compound & symmetry & system & functional & remark & result & observed \\
\hline
2H-SiC & - & -3% [0001] uniaxial strain & GGA-PBEsol & - & volume 10.1 Å³ per atom & unstrained SiC (P63mc): volume = 10.34 Å³/atom (diffraction) \\
Hg$_3$ZnS$_3$Se & P3m1 & - & Stillinger-Weber (force field) & - & lowest optical phonon at the zone centre (negative if imaginary) 36.18 cm⁻¹ & - \\
B1 AlN & - & -0.8% [111] uniaxial strain & HSE & - & theoretical band gap 6.10 eV & unstrained AlN (wurtzite, P63mc): band gap = 6.2 eV (300 K, direct) \\
SrPd$_4$O$_8$ & R$\bar{3}$m & - & r2SCAN+rVV10 & - & theoretical band gap 0.00 eV & - \\
Sr$_3$Ca$_3$SnS$_8$ & R$\bar{3}$m & - & DFT-LDA & - & theoretical band gap 0.99 eV & - \\
FeGa & Cmcm & - & DFT-LDA & not the ground state & density of states within about 0.2 eV of the Fermi level 0.989 states/eV per atom; mean Fermi velocity 2.479 10⁵ m/s; spin polarisation near the Fermi level -56.99 %; largest spin moment on one atom 1.861 μB & - \\
Ba$_2$RuRhSi$_2$ & P$\bar{4}$m2 & - & PBEsol+DMFT & - & largest lasting moment of a d shell in the paramagnet 0.057 μB; largest instantaneous moment of a d shell 1.390 μB; mass enhancement of the quasiparticles 1.028 & - \\
B1 MgO & - & +2.4% (110) biaxial strain & HSE06+BSE & - & refractive index at 589 nm with excitons 1.869 & unstrained MgO (periclase, Fm-3m): refractive index = 1.74 (visible light) \\
MgSnP2O8 & C2/m & - & r2SCAN+rVV10 & doubtful & hole mass (harmonic mean over directions) 1.997 m_e & - \\
BaSrLa4Zn2O10 & I422 & - & HSE06+BSE & doubtful & binding energy of the lowest direct exciton 0.454 eV; refractive index at 589 nm with excitons 2.139 & - \\
Li$_2$AlF$_5$ & P4/mmm & - & sX-LDA & doubtful: the cell isn't fully relaxed & volume 11.1 Å³ per atom & - \\
Hf$_2$ZrPb$_3$ & Cmmm & - & r²SCAN & - & density 12.51 g/cm³; mean distance to the nearest neighbour 2.998 Å; lattice constant a 4.209 Å; lattice constant b 15.81 Å; lattice constant c 4.268 Å; mean distance from the Pb site to its 12 nearest neighbours 3.254 Å & - \\
HfPtSSe$_3$ & P3m1 & +4.5% (0001) biaxial strain & rVV10 & - & lowest optical phonon at the zone centre (negative if imaginary) 24.59 cm⁻¹ & - \\
Ta5VC3 & P3m1 & - & MACE-MPA-0 (machine-learned potential) & without LO-TO splitting & highest zone-center phonon frequency 585 cm⁻¹ & - \\
BaPtSb$_2$ & P2/m & - & HSE & - & lowest optical phonon at the zone centre (negative if imaginary) 68.62 cm⁻¹ & - \\
CuAl7 & Fm-3m & - & EAM (force field) & - & volume 16.0 Å³ per atom & - \\
MoSiGe & P3$_2$12 & - & GGA-PBEsol & doubtful: the gap is so narrow that the bands may be crossed or inverted & theoretical band gap 0.02 eV & - \\
Mg$_4$SnSiO$_8$ & F$\bar{4}$3m & - & rigid-ion Morse (force field) & without LO-TO splitting & highest zone-center phonon frequency 894 cm⁻¹ & - \\
Zn2SiO4-III & Pnma & -1% biaxial strain in the (010) plane & rigid-ion Morse (force field) & - & energy relative to the unstrained cell 0.848 meV/atom; mean in-plane stress, positive in tension -1.093 GPa & - \\
Ag$_2$Ga$_2$GeO$_6$ & C2/m & - & r²SCAN & - & volume 12.6 Å³ per atom & - \\
Au2ZnGeTe2Se2 & P1 & - & GGA-PBEsol & - & lowest optical phonon at the zone centre (negative if imaginary) 31.63 cm⁻¹ & - \\
RbK3Cu4O4 & Imm2, no. 44 & - & HSE12s & - & theoretical band gap 2.72 eV & - \\
Al$_4$PAs$_2$Sb & R3m & - & PET-OMAD-S (machine-learned potential) & without LO-TO splitting & highest zone-center phonon frequency 416 cm⁻¹ & - \\
LiCdPTe$_4$ & I$\bar{4}$ & -1.6% [110] uniaxial strain & r²SCAN & - & volume 34.1 Å³ per atom & - \\